Simulation summary

Calculations on VMnIrNi (Pmmm, No. 47) (uniaxial strain ∥ [100]: -2%) with DFT (PBEsol) (remark: doubtful) yield a cell volume per atom of 11.9 Å³/atom.
With DFT (PBEsol), we obtain for Na2MnSnS4 (I-4) (+1% biaxial strain in the (001) plane) (remark: doubtful: it relaxed to a cell whose proportions differ from the given one's by over 8%) a cell volume per atom of 24.6 Å³/atom.
Calculations on PtSSe (P2/m, No. 10) with r2SCAN+D3(BJ) yield a cell volume per atom of 20.0 Å³/atom.
Calculations on BaCa<sub>3</sub>Pb<sub>8</sub> (R32, No. 155) with DFT (PBEsol) yield a cell volume per atom of 36.2 Å³/atom.
With r2SCAN meta-GGA, we obtain for CoPtSi4 (P4/mmm) (at 9 GPa) a cell volume per atom of 13.5 Å³/atom.
With optB86b-vdW, we obtain for NbPt (Pmma, No. 51) a cell volume per atom of 16.2 Å³/atom.
Calculations on GaSF (R3m, No. 160) (at a pressure of 2 GPa) with r2SCAN+D3(BJ) yield a cell volume per atom of 18.0 Å³/atom.
With PET-OMAD-S (machine-learned potential), we obtain for ZnGa<sub>3</sub>Si<sub>4</sub> (Imm2, No. 44) a cell volume per atom of 16.5 Å³/atom.
With PET-MAD-S 1.6 (machine-learned potential), we obtain for rock-salt GaTe (Fm-3m) a cell volume per atom of 25.2 Å³/atom. As measured, GaTe (C2/m) has a volume of 29.94 Å³/atom (diffraction).
With HSE06 hybrid DFT, we obtain for YCo<sub>4</sub>Ga (F-43m, No. 216) a cell volume per atom of 15.1 Å³/atom.
Calculations on Mg<sub>2</sub>HgI<sub>4</sub> (R-3m, No. 166) with DFT-LDA yield a cell volume per atom of 32.1 Å³/atom.
With HISS, we obtain for rock-salt ZnS (Fm-3m) a cell volume per atom of 16.2 Å³/atom. Experiment gives ZnS (8-layer polytype, P63mc) a volume of 19.71 Å³/atom (diffraction).
Calculations on Ba3SiS4O (R3m) with r2SCAN meta-GGA yield a cell volume per atom of 28.1 Å³/atom.
With EAM (force field), we obtain for Ta<sub>10</sub>MoW (C2/m, No. 12) (-1.5% equibiaxial strain in (001)) a cell volume per atom of 17.3 Å³/atom.
With PET-MAD-S 1.6 (machine-learned potential), we obtain for CsKAgF5 (Pmmm) a cell volume per atom of 19.9 Å³/atom.
With rVV10, we obtain for MgVI<sub>4</sub> (P2/m, No. 10) a cell volume per atom of 33.4 Å³/atom.